Calculated properties

Task: estimate the LDA result for the ZrTaC2 (1 1 0) surface [P4/mmm] (9.2 Å film).
Answer: N(E) within ~0.2 eV of E_F 0.232 states/eV per atom

Q: What does revPBE+D3(BJ) give for GaAlS3 [R-3]?
A: The mean atomic volume is 17.2 Å³/atom.

Q: What does WC give for a neutral indium vacancy (V_In) in InGaAl2O6 [R3] (40-atom cell, from the pure elements) (remark: doubtful: it includes the strain energy of another functional's geometry)?
A: The formation enthalpy is 8.17 eV.

Q: What does PET-MAD-S 1.6 (machine-learned potential) give for the neutral magnesium self-interstitial (Mg_i) in Pb2Mg3As2O2 [I4/mmm] (36-atom cell, from the pure elements)?
A: The formation enthalpy is 1.44 eV.

Q: What does PET-OMAD-S (machine-learned potential) give for the Nb2WCN2 (11-20) surface [P3m1] (5.9 Å film)?
A: The E_surf is 3.04 J m-2.

Task: estimate the vdW-DF-cx result for the FeCo2 (0 0 1) surface [Cmcm] (6.1 Å film).
Answer: N(E) within ~0.2 eV of E_F 1.205 states/eV per atom, near-E_F spin polarization -60.49 % and largest local spin magnetic moment μ_spin 2.678 Bohr magnetons

Q: What does revPBE give for a magnesium substitutional on nickel (Mg_Ni) (6-fold site) in Ni3S4 (trinickel tetrasulfide) [I41/amd] (1 in 12)?
A: The N(E) within ~0.4 eV of E_F is 0.582 states/eV per atom.

Q: What does r²SCAN+rVV10 give for a chlorine substitutional on selenium (Cl_Se) in Pt2S2SeTe [P3m1] (1 in 4) (remark: doubtful: it includes the strain energy of another functional's geometry)?
A: The energy of substitution is 0.52 eV.

Q: What does GLLB-SC give for a 2D sheet of WMoSe4 [Pmmn] (2 layers)?
A: The theoretical minimum direct energy gap is 1.916 eV.
In the lab, bulk WMoSe4 (alloy, P63/mmc) shows a smallest direct gap of 1.56 eV (optical absorption at room temperature).

Task: estimate the r²SCAN result for the (11-20) surface of Y2Sc2Si3 [P-6m2] (11.8 Å film).
Answer: work function φ 3.78 eV

Task: estimate the r²SCAN result for the AgCu2Sn (11-20) surface [P-6m2] (8.1 Å film) (remark: doubtful: the cells may differ in a second way, such as a distortion that only some of them made, so their differences needn't come from the stated change).
Answer: work function φ 3.79 eV

Task: estimate the PBE+D3(BJ) result for a sheet of MgSnO2I2 [Pmm2] (2 layers) (remark: doubtful).
Answer: work function φ 5.86 eV

Task: estimate the HSEsol result for the Ga2AlAs2Sb (0 1 0) surface [Imm2] (6.2 Å film).
Answer: EA 4.77 eV

Task: estimate the PBEsol result for the GeSiO4 (0 0 1) surface [P-421m] (16.7 Å film).
Answer: E_surf 2.60 J m-2

Q: What does PBE0@PBE give for neutral antisite aluminum on the gallium sublattice (Al_Ga) (site 1 of 6) in InGa6AlN8 [Cm] (32-atom cell)?
A: The theoretical largest energy gap near the Fermi level is 3.346 eV and the theoretical E_gap (HOMO-LUMO) is 3.346 eV.

Q: What does PBE give for the ZrTiGe2 (0 1 0) surface [Amm2] (3.9 Å film)?
A: The work function φ is 3.95 eV.

Task: estimate the PBEsol result for the (11-20) surface of Cd2MgS3 [P3m1] (8.2 Å film).
Answer: E_surf 0.48 J m-2

Task: estimate the SevenNet-l3i5 (machine-learned potential) result for GaSc3O6 [R3].
Answer: mean atomic volume 11.5 Å³/atom

Q: What does MACE-MPA-0 (machine-learned potential) give for SrAl4 [I4/mmm]?
A: The mean atomic volume is 22.1 Å³/atom.

Q: What does RPBE give for the L10 NiFe (1 1 0) surface (8.7 Å film)?
A: The work function φ is 4.43 eV.

Q: What does PBEsol give for Sn2GeSi5 [Amm2]?
A: The theoretical E_gap (HOMO-LUMO) is 0.000 eV.

Q: What does PBE+D3(BJ) give for the hexagonal germania (0001) surface (5.7 Å film)?
A: The valence band maximum below the vacuum level is 8.09 eV.

Q: What does PBEsol give for Cs2P3 [Fmmm]?
A: The lattice parameter a is 9.356 Å, the b-axis length is 9.893 Å and the cell length c is 15.00 Å.
Experiment gives it a = 9.438 Å (diffraction, on the paper's own axes).

Task: estimate the r²SCAN result for GaAlBAs3 [P3m1].
Answer: lattice parameter a 3.807 Å, cell length c 9.464 Å, mass per unit volume 4.645 g cm⁻³, ⟨d_NN⟩ 2.268 Å and shortest interatomic contact 2.078 Å